{"formula": "Nb3C", "sg": "Pmmn", "case": "(010) surface", "xc": "r2SCAN meta-GGA", "remark": "on (010), next to Nb", "energy of H2O's fragments side by side in r2SCAN [eV]": -3.61}
{"formula": "ZnIn2TeS3", "sg": "P2/m", "case": "(001) slab", "xc": "r2SCAN+rVV10", "surface energy [J/m²]": 0.14}
{"formula": "osmium", "sg": "P6_3/mmc", "case": "(10-11) slab", "xc": "r2SCAN meta-GGA", "surface energy [J/m²]": 3.74}
{"formula": "PtGeS", "sg": "Pca21", "xc": "r2SCAN+rVV10", "bulk modulus [GPa]": 154}
{"formula": "BaBS3", "sg": "P2_1/c", "xc": "r2SCAN meta-GGA", "calculated band gap [eV]": 2.79}
{"formula": "spinel CdFe2O4", "sg": "Fd-3m", "lab value": "density 5.76 g/cm³ (spinel, X-ray density)", "xc": "r2SCAN+U", "density [g/cm³]": 5.75, "energy above competing phases [meV/atom]": 15}
{"formula": "Sr4Sn2Se9", "sg": "Pbam", "xc": "HSE06 hybrid DFT", "calculated least direct gap [eV]": 1.58, "calculated band gap with spin-orbit coupling [eV]": 1.54}
{"formula": "Ca2NdNbO6", "sg": "P2_1/c", "xc": "r2SCAN meta-GGA", "density [g/cm³]": 5.01, "energy above competing phases [meV/atom]": 54}
{"formula": "chalcopyrite magnesium silicon diphosphide", "xc": "the study of doping limits (r2SCAN, against HSE06's band edges)", "n-type doping limit below the conduction-band bottom [eV]": -0.429, "p-type doping limit above the valence-band top [eV]": 0.28}
{"formula": "CdAlSbSe", "sg": "Pca21", "xc": "G₀W₀@r2SCAN", "calculated band gap by G0W0 [eV]": 2.01}
{"formula": "CdAlSbTe", "sg": "R3m", "xc": "r2SCAN+rVV10", "volume [Å³ per atom]": 31.7}
{"formula": "lithium cadmium borate", "sg": "P-1", "lab value": "volume 10.99 Å³/atom (diffraction)", "xc": "r2SCAN+rVV10", "volume [Å³ per atom]": 10.8}
{"formula": "Zr6Nb2O17", "sg": "C2", "xc": "r2SCAN meta-GGA", "volume [Å³ per atom]": 10.8}
{"formula": "CuSc5Se4", "sg": "I4/m", "xc": "r2SCAN meta-GGA", "formation energy [eV per atom]": -1.49}
{"formula": "Mg3RhIn", "sg": "Cmcm", "xc": "r2SCAN meta-GGA", "net magnetic moment [μB per atom]": 0.00}
{"formula": "Y2Ge5", "sg": "Pmmn", "case": "single cobalt impurity atom", "xc": "r2SCAN meta-GGA", "heat of solution of Co [eV]": 1.42, "heat of solution of Co at saturation [eV]": 2.06, "change of volume by one atom of Co [Å³]": 0.0}